Computed values

Formula; Space group; System; Method; Volume [Å³ per atom]; expt.
tetragonal Ga2NAs; P-4m2; -; PBE+D4; 16.7; -
TiCu; R-3m; -; PBE; 14.6; TiCu (P4/mmm): volume 14.08 Å³/atom (diffraction)
trigonal CaAl2Ge2; P-3m1; -; PBEsol; 21.3; volume 21.68 Å³/atom (293 K, diffraction)
hexagonal TiO2; P63/mmc; -; rigid-ion Morse (force field); 23.3; TiO2 (P42/mnm): volume 10.40 Å³/atom (diffraction)
CuWO4; P-1; -; PBE; 11.9; volume 11.02 Å³/atom (diffraction)
trigonal Ru2Rh3Co3; P3m1; (0001) biaxial strain, ε = +2%; PBEsol; 12.9; -
monoclinic ordered PtGe0.375Si0.625; Pm; +1% strain applied along the [100] axis; PBE; 16.0; -
α-NaOH; -; -1.5% strain applied along the [100] axis; LAK; 10.1; unstrained NaOH (P21/m): volume 10.98 Å³/atom (diffraction)